{"compound": "VZrHfSe6", "space_group": "P3m1", "method": "PBE", "total magnetic moment per atom [μB per atom]": 0.2}
{"compound": "Ge2ScGaTe5", "space_group": "P3m1", "method": "rev-vdW-DF2", "electronic DOS in a window of about ±0.2 eV centered on the Fermi energy [states/eV per atom]": 0.412}
{"compound": "Ga3In5Se6S2", "space_group": "P3m1", "method": "HSE06@PBE", "calculated Eg^dir [eV]": 1.161}
{"compound": "MoWNb2O8", "space_group": "C2/m", "system": "biaxially strained by +0.8% in the (100) plane", "method": "PBE", "total magnetic moment per atom [μB per atom]": 0.1}
{"compound": "Ni4GeSi3", "space_group": "R3", "system": "biaxially strained by -3% in the (10-10) plane", "method": "PBE", "c-axis lattice parameter [Å]": 7.776, "theoretical density [g/cm^3]": 6.933, "nearest-neighbor distance averaged over all atoms [Å]": 2.366, "shortest Ge–neighbor distance in the first coordination shell [Å]": 2.390, "maximum distance from Ge to its first-shell neighbors [Å]": 2.529, "strain perpendicular to the (10-10) plane [%]": 4.069}
{"compound": "HgTi2N2", "space_group": "P4mm", "system": "pressurized to 10 GPa", "method": "PBEsol", "lattice constant a [Å]": 3.819, "c-axis lattice parameter [Å]": 5.012, "theoretical density [g/cm^3]": 7.369, "nearest-neighbor distance averaged over all atoms [Å]": 2.003, "shortest Hg–neighbor distance in the first coordination shell [Å]": 2.169, "maximum distance from Hg to its first-shell neighbors [Å]": 2.169}
{"compound": "HfP", "space_group": "Fm-3m", "method": "PBE", "electronic DOS in a window of about ±0.2 eV centered on the Fermi energy [states/eV per atom]": 0.421, "mean Fermi velocity ⟨vF⟩ [10⁵ m/s]": 8.728, "isotropic shear modulus μ (Hill approximation) [GPa]": 79.94, "modulus of elasticity (Hill average) [GPa]": 203.1, "C11 [GPa]": 365.4, "C12 [GPa]": 38.38}
{"compound": "SnTi2MnO6", "space_group": "R3", "system": "biaxially strained by +1% in the (0001) plane", "method": "PBEsol", "lattice constant a [Å]": 5.407, "c-axis lattice parameter [Å]": 13.58, "theoretical density [g/cm^3]": 5.295, "nearest-neighbor distance averaged over all atoms [Å]": 1.968, "shortest Ti–neighbor distance in the first coordination shell [Å]": 1.863, "maximum distance from Ti to its first-shell neighbors [Å]": 2.100}
{"compound": "GeWO5", "space_group": "Pmma", "system": "+1.5% uniaxial strain along [100]", "method": "LDA", "volume [A^3/atom]": 11}
{"compound": "Ta2LuYO8", "space_group": "P2", "system": "biaxially strained by +1.2% in the (010) plane", "method": "HSE06@PBE", "calculated Eg^dir [eV]": 6.345}
{"compound": "Sc3InN4", "space_group": "C2/m", "system": "-1% biaxial strain in the (001) plane", "method": "LDA", "mh* (harmonic average over directions) [m_e]": 0.567}
{"compound": "TiHfSn2O6", "space_group": "Amm2", "method": "SevenNet-l3i5 (machine-learned potential)", "remark": "without LO-TO splitting", "highest optical phonon frequency at Γ [cm^-1]": 660}
{"compound": "WVC2", "space_group": "Pmm2", "system": "+2% biaxial strain in the (001) plane", "method": "MACE-MPA-0 (machine-learned potential)", "total energy per atom referenced to zero strain [meV/atom]": 17.93, "avg. in-plane stress (+ = tension) [GPa]": 14.26}
{"compound": "Ge2SnTiO6", "space_group": "Pmm2", "method": "PBE", "formation energy from the elements [eV per atom]": -1.7}
{"compound": "Fe5Co2Pd2Ni", "space_group": "Amm2", "method": "PBEsol", "lattice constant a [Å]": 2.687, "cell length b [Å]": 4.140, "c-axis lattice parameter [Å]": 21.43, "theoretical density [g/cm^3]": 9.317, "nearest-neighbor distance averaged over all atoms [Å]": 2.427, "shortest Co–neighbor distance in the first coordination shell [Å]": 2.326}
{"compound": "AlGaN2", "space_group": "P3m1", "method": "SevenNet-0 (machine-learned potential)", "volume [A^3/atom]": 11}
{"compound": "Nb3TaP4", "space_group": "Pmmm", "method": "MACE-MPA-0 (machine-learned potential)", "volume [A^3/atom]": 15}
{"compound": "fcc Au", "method": "EAM (force field)", "isotropic shear modulus μ (Hill approximation) [GPa]": 27.53, "modulus of elasticity (Hill average) [GPa]": 78.29, "C11 [GPa]": 186.5, "C12 [GPa]": 157.5, "C44 [GPa]": 42.20, "experiment": "shear modulus = 28.2 GPa (polycrystal), Young's modulus = 79 GPa (fcc), C11 = 201.6 GPa (single crystal, 0 K), C12 = 157 GPa (fcc, single crystal, 298 K), C44 = 42 GPa (cubic, single crystal, 296.5 K)"}
{"compound": "NbLaO4", "space_group": "P-4m2", "system": "constrained to the LuNbO4 lattice", "method": "LDA", "calculated VBM–CBM gap [eV]": 0.9, "experiment": "unstrained NbLaO4 (monoclinic fergusonite, C2/c): band gap = 4.35 eV (powder, UV-vis diffuse reflectance)"}
{"compound": "Fe2Na3F7", "space_group": "I4/mmm", "method": "PBE+U", "total magnetic moment per atom [μB per atom]": 0.0}
{"compound": "SiSe2", "space_group": "C2", "method": "r2SCAN", "mh* (harmonic average over directions) [m_e]": 1.183}
{"compound": "Al2NaKTe4", "space_group": "I422", "system": "-1.5% uniaxial strain parallel to [001]", "method": "vdW-DF-cx", "calculated VBM–CBM gap [eV]": 1.5}
{"compound": "AlGa2In3N6", "space_group": "P3m1", "system": "ε = +3% along [11-20], all other strain components zero", "method": "PBEsol", "total energy per atom referenced to zero strain [meV/atom]": 8.704, "uniaxial stress (tension positive) [GPa]": 7.082}
{"compound": "Ni3La7", "space_group": "P63mc", "method": "PBEsol", "lattice constant a [Å]": 9.885, "c-axis lattice parameter [Å]": 6.320, "theoretical density [g/cm^3]": 7.131, "nearest-neighbor distance averaged over all atoms [Å]": 2.821, "shortest La–neighbor distance in the first coordination shell [Å]": 2.797, "maximum distance from La to its first-shell neighbors [Å]": 3.046, "experiment": "a = 10.143, c = 6.468 Å (polycrystal, 295 K, powder X-ray diffraction)"}
{"compound": "VYCaO4", "space_group": "Cmcm", "method": "r2SCAN", "maximum spin magnetic moment on a single atom [Bohr magnetons]": 1.670}
{"compound": "SiSn", "space_group": "Fmmm", "method": "PBEsol", "theoretical density [g/cm^3]": 4.331, "nearest-neighbor distance averaged over all atoms [Å]": 2.514, "lattice constant a [Å]": 4.160, "cell length b [Å]": 9.899, "c-axis lattice parameter [Å]": 10.93, "Sn-site bond length averaged over the 4 nearest neighbours [Å]": 2.682}
{"compound": "hexagonal GaPtMn", "space_group": "P63/mmc", "system": "FM ordering", "method": "PBE", "electronic DOS in a window of about ±0.4 eV centered on the Fermi energy [states/eV per atom]": 0.562, "near-EF spin polarization [%]": -28.93, "maximum spin magnetic moment on a single atom [Bohr magnetons]": 3.481}
{"compound": "CdPbSTe", "space_group": "Pmm2", "method": "PBEsol", "formation energy from the elements [eV per atom]": -0.4}
{"compound": "marcasite-type RuSb2", "method": "vdW-DF-C09", "remark": "without LO-TO splitting", "highest optical phonon frequency at Γ [cm^-1]": 247}
{"compound": "InTe", "space_group": "P63/mmc", "system": "constrained to the InSe lattice", "method": "PBE+D3(BJ)", "remark": "without LO-TO splitting", "highest optical phonon frequency at Γ [cm^-1]": 238}
{"compound": "Hf2ZrVO8", "space_group": "Cmmm", "system": "-3.6% biaxial strain in the (001) plane, other dimensions held", "method": "r2SCAN", "maximum spin magnetic moment on a single atom [Bohr magnetons]": 0.973, "avg. in-plane stress (+ = tension) [GPa]": -21.39}
{"compound": "Sr3In3Si2TaO14", "space_group": "P321", "method": "PBEsol", "theoretical density [g/cm^3]": 5.387, "nearest-neighbor distance averaged over all atoms [Å]": 1.906, "lattice constant a [Å]": 8.470, "c-axis lattice parameter [Å]": 5.301, "In-site bond length averaged over the 4 nearest neighbours [Å]": 2.057}